Simulation summary

When cubic Cs2AgSbCl6 is calculated with DFT-r2SCAN, the formation enthalpy is -1.5 eV per atom.

When pyrochlore Yb2Ti2O7 is calculated with BEEF-vdW, the formation enthalpy is -3.0 eV per atom.

When Tl4Ta2S11 in P-1 is calculated with DFT-PBE, the formation enthalpy is -0.6 eV per atom.

We ran RPA on ScAu2 in I4/mmm, no. 139 (structure relaxed at the r²SCAN level) and found that its formation enthalpy is -0.8 eV per atom. Experiment gives it a formation enthalpy of -250.2 kJ/mol (high-temperature direct synthesis calorimetry).

When Ni3S4 in Fd-3m is calculated with rVV10, the formation enthalpy is -0.4 eV per atom. Experimentally, it has a formation enthalpy of -301.11 kJ/mol (298 K).

When Y5Sn3 in P6_3/mcm, no. 193 is calculated with r2SCAN+D3, the formation enthalpy is -0.9 eV per atom. As measured, Y5Sn3 (P63/mcm) has a formation enthalpy of -582.4 kJ/mol (calorimetry).

When delafossite LaCuO2 in R-3m is calculated with HSEsol, the formation enthalpy is -2.5 eV per atom.

We ran PBE0 on monoclinic ZnAs2 and found that its formation enthalpy is -0.2 eV per atom. Measurements on it find a formation enthalpy of -10 kcal/mol (298 K).

When NbRh3 in Pm-3m is calculated with DFT (LDA), the formation enthalpy is -0.6 eV per atom.

We ran PET-OMat (a learned potential that was trained on PBE), at its own relaxed structure and not DFT's on Mo2S3 in P2_1/m, no. 11 and found that its formation enthalpy is -0.7 eV per atom. When it is measured, the formation enthalpy is -99 kcal/mol (298 K).

We ran DFT-HSE06 on wurtzite BeO in P6_3mc, no. 186 and found that its formation enthalpy is -2.9 eV per atom. Experiment gives it a formation enthalpy of -609.4 kJ/mol (bromellite, 298.15 K).

We ran B3LYP on ErFeO3 in Pnma, no. 62 and found that its formation enthalpy is -2.9 eV per atom. When it is measured, the formation enthalpy is -1397 kJ/mol, or -2.896 eV/atom (compiled experimental thermochemistry).

We ran LAK on Ni3Ti-type TiPd3 and found that its formation enthalpy is -0.5 eV per atom. When it is measured, the formation enthalpy is -260 kJ/mol (powder, direct synthesis calorimetry).

When CuAl2O4 in Fd-3m, no. 227 is calculated with HSEsol, the formation enthalpy is -2.5 eV per atom. As measured, CuAl2O4 (Fd-3m) has a formation enthalpy of -2.6984 eV/atom (298 K).

We ran optB88-vdW on Na2Be4(B2O5)(BO3)2 in P1, no. 1 and found that its formation enthalpy is -2.7 eV per atom.

When AlCl3 in C2/m, no. 12 is calculated with vdW-DF3-opt2, the formation enthalpy is -1.7 eV per atom. As measured, it has a formation enthalpy of -1.828 eV/atom (298 K, Kubaschewski thermochemical tables).